Simulation summary

Q: What does GGA-PBEsol give for Gd₂PSe (R3̄m, rhombohedral) (+1.5% equibiaxial strain in (0001), other strain components zero) (remark: doubtful)?
A: The DOS near EF (about ±0.2 eV) is 0.581 states/eV per atom.

Q: What does GGA-PBE give for HfNbO4 (Pc)?
A: The DOS near EF (about ±0.4 eV) is 0.404 states/eV per atom.

Task: estimate the SCAN result for half-Heusler InLiSn.
Answer: mean atomic volume 25 Å3/atom
As measured, InLiSn (F-43m) has a volume of 24.80 Å³/atom (diffraction).

Q: What does PBE+D3 give for Ba₂O₆PSb (Fm3̄m, cubic)?
A: The average electron effective mass is 0.36 m0.

Q: What does rev-vdW-DF2 give for SnGeSe2 (Pmc21) (+1.5% biaxial strain in the (001) plane, other dimensions held)?
A: The harmonic mean of the directional hole effective masses is 0.415 m0, the strain-induced change in total energy is 2.831 meV/atom and the mean in-plane stress σ∥ (positive = tensile) is 1.229 GPa.

Task: estimate the GGA-PBE result for CN₃Zr₆ (R3, rhombohedral) (-4.5% equibiaxial strain in (0001)).
Answer: mean atomic volume 14 Å3/atom

Task: estimate the PBE+D4 result for antifluorite Na2S (Fm-3m).
Answer: ΔEf -1.1 eV atom⁻¹
Measurements on Na2S (Fm-3m) find a formation enthalpy of -365 kJ/mol (298 K, thermochemical tables).

Q: What does PBEsol+U give for ilmenite-type MnNiO₃ (-0.8% equibiaxial strain in (0001))?
A: The maximum site-projected spin moment is 2.895 Bohr magnetons.
Experimentally, unstrained MnNiO3 (R-3) has an ordered moment of 2.2 μB (for Mn, neutron diffraction).

Task: estimate the GGA-PBEsol result for AgZr₂ (I4/mmm, tetragonal).
Answer: ΔEf -0.1 eV atom⁻¹

Q: What does PBE+U give for NaNiO₄Te (Imma, orthorhombic)?
A: The lattice parameter along the a axis is 6.344 Å, the lattice parameter b is 6.652 Å and the c-axis length is 8.859 Å.

Q: What does GGA-PBE give for δ-H₂Ti?
A: The DOS near EF (about ±0.2 eV) is 0.584 states/eV per atom and the mean carrier speed at the Fermi energy is 1.895 10⁵ m/s.

Task: estimate the rev-vdW-DF2 result for BN₂Sb (P3̄m1, trigonal).
Answer: mean atomic volume 14 Å3/atom

Q: What does PET-OMat-S (machine-learned potential) give for As₂CuK₄ (R3̄m, rhombohedral)?
A: The second-order elastic constant C44 is 5.35 GPa, the ν (Hill average) is 0.288, the aggregate compressional wave velocity VP is 3.257 km s⁻¹, the polycrystalline transverse sound velocity is 1.776 km s⁻¹ and the θD from the mean sound velocity is 178.1 K.

Task: estimate the PET-OMAD-S (machine-learned potential) result for Ti2CuAl (P4/mmm) (+1% biaxial strain in the (001) plane, other dimensions held).
Answer: strain-induced change in total energy 1.893 meV/atom and mean in-plane stress σ∥ (positive = tensile) 2.131 GPa

Task: estimate the PBE+D3(BJ) result for HfSe₂ (P6₃mc, hexagonal).
Answer: B0 36 GPa

Q: What does WC give for L10 FeNi (P4/mmm, tetragonal)?
A: The total magnetic moment per atom is 1.6 μB/atom.
Experimentally, Fe0.5Ni0.5 (alloy, Fm-3m) has a saturation moment per atom of 1.56 μB (single crystal, 300 K, disordered, volume magnetization).

Task: estimate the GGA-PBE result for a sheet of BiGeSbTe₄.
Answer: calculated band-gap energy 0.3 eV

Q: What does mBJ give for Fe₃RuSi₄ (R3, rhombohedral) (remark: doubtful: the gap is so narrow that the bands may be inverted)?
A: The average electron effective mass is 2.33 m0.

Q: What does PET-OMat-S (machine-learned potential) give for Al₁₂CuIr₃ (Pmm2, orthorhombic) (under 10 GPa)?
A: The mean atomic volume is 15 Å3/atom.

Task: estimate the GGA-PBE result for beta-tin Si (I41/amd).
Answer: mean atomic volume 15 Å3/atom
When Si (Fd-3m) is measured, the volume is 20.02 Å³/atom (298 K, diffraction).

Task: estimate the r²SCAN result for w-InN (+3% equibiaxial strain in (0001)).
Answer: mean atomic volume 16 Å3/atom
In the lab, unstrained InN (P63mc) shows a volume of 15.39 Å³/atom (diffraction).

Task: estimate the r²SCAN result for CMoW (Pnc2, orthorhombic) ([100] axis strained uniaxially by +2%).
Answer: mean atomic volume 13 Å3/atom

Q: What does GW (G0W0@PBE) give for GeMgO₂ (P4mm, tetragonal) (under 6 GPa)?
A: The calculated band-gap energy is 2.3 eV.

Q: What does WC give for Heusler CuRh₂Sn (Fm3̄m, cubic)?
A: The DOS near EF (about ±0.2 eV) is 0.387 states/eV per atom and the mean carrier speed at the Fermi energy is 5.206 10⁵ m/s.

Task: estimate the PBE0@PBE result for ordered ZnS₀.₅Se₀.₅ (P4̄m2, tetragonal) (+1.5% equibiaxial strain in (100)).
Answer: calculated band-gap energy 3.3 eV

Q: What does r²SCAN give for Ag₂LiSn (Pm3̄m, cubic) (remark: doubtful)?
A: The DOS near EF (about ±0.4 eV) is 0.203 states/eV per atom and the total energy with respect to the Fm3̄m-ordered phase is 76.07 meV/atom.

Task: estimate the r2SCAN+rVV10 result for NbS₂Se₂V (P3m1, trigonal) (under 1.5 GPa).
Answer: DOS near EF (about ±0.2 eV) 0.460 states/eV per atom, spin polarisation of the electronic states near the Fermi level 10.42 % and maximum site-projected spin moment 1.014 Bohr magnetons

Q: What does GGA-PBEsol give for NaLiAsPN4 (I-4) (+0.75% uniaxial strain along [001])?
A: The average transverse strain is -0.233 %.

Task: estimate the PBE+D3(BJ) result for BeSbSe₃ (R3̄, rhombohedral).
Answer: mean atomic volume 22 Å3/atom

Task: estimate the AM05 result for CaFeOS (Cmcm).
Answer: total magnetic moment per atom 1.0 μB/atom

Q: What does r2SCAN+rVV10 give for GaInN₃Y (P3m1, trigonal) (same cell size and shape as YScInN₃)?
A: The harmonic mean of the directional hole effective masses is 0.668 m0.

Task: estimate the GW (G0W0@PBE) result for ordered Ga₀.₅Al₀.₅N (P3m1, trigonal).
Answer: calculated direct band gap 3.890 eV